DFT results

crystal	symmetry	method	remark	net magnetic moment [μB per atom]	expt.
B1 Ir2 Mo2	No. 194	DFT (r2SCAN)	-	0.00	-
Ni1 V1	No. 123	OFR2	-	0.00	-
Fe7 Mn2 Si3	No. 164	DFT (r2SCAN)	-	0.00	-
Cs2 Pd1 Te2	No. 59	r2SCAN+rVV10	-	0.00	-
Bi1 O6 Sc1 Sr2	No. 14	r2SCAN+rVV10	-	0.00	-
Ca8Ni15SiO24(O2)8	Pm	r2SCAN+U	the magnetic order is undecided	0.03	-
B6 Fe1 Ti1	No. 31	DFT (r2SCAN)	-	0.00	-
Mo1 O2 V1	No. 7	r2SCAN+U	-	0.00	-
Ba1 Sm63	No. 225	DFT (r2SCAN)	4f moments left out	0.00	-
Ir1 Pt3 Si2	No. 47	DFT (r2SCAN)	-	0.00	-
Eu1 La2 O5 Zn1	No. 140	DFT (r2SCAN)	the magnetic order is undecided	0.78	-
Hf7 Pd35 Te12	No. 12	DFT (r2SCAN)	-	0.00	-
Ba2PdC4	I4/mmm	DFT (r2SCAN)	-	0.00	-
Li3CuTa8O22	R3	r2SCANh	-	0.00	-
B2 Mn5 Si1	No. 140	DFT (r2SCAN)	-	1.21	saturation moment per atom 0.7662 μB (polycrystal, 5 K, SQUID magnetometry)
Al7 C8 Nb15 Si1 V1	No. 156	DFT (r2SCAN)	-	0.00	-
ReAu3AlSi	P21/m	DFT (r2SCAN)	-	0.00	-
Al1 O3 Sb1	No. 148	HSE06+D3	-	0.00	-
zinc hydroxyfluoride	No. 62	DFT (r2SCAN)	-	0.00	-
Ba1 Bi3 Na2 O13 Tc1	No. 147	vdW-DF-cx	-	0.00	-
manganese dioxide	No. 61	DFT (r2SCAN)	-	0.00	-
Al1 Be1 Cu2 Li1 Te4	No. 62	DFT (r2SCAN)	-	0.00	-
Ga1 Li1 Ru1 Sn1	No. 216	DFT (r2SCAN)	-	0.00	-
Ba3 Se1 Si4	No. 62	DFT (r2SCAN)	-	0.00	-
Cu3 Rb1 Te2	No. 164	DFT (r2SCAN)	-	0.00	-
tetragonal yttrium oxyfluoride	-	DFT (r2SCAN)	-	0.00	-
ordered In0.5Ga0.5S	No. 31	r2SCAN+rVV10	-	0.00	-
Bi2CuHf4S11Cl	P21/m	r2SCAN+rVV10	-	0.00	-
Al2 La2 Pt1 Ru1	No. 26	DFT (r2SCAN)	-	0.00	-
Ge1 Sc5 Te4	No. 87	r2SCAN+rVV10	-	0.00	-
tellurium dioxide	No. 14	DFT (r2SCAN)	-	0.00	-
ordered Ga0.5Al0.5BO3	No. 148	r2SCANh	-	0.00	-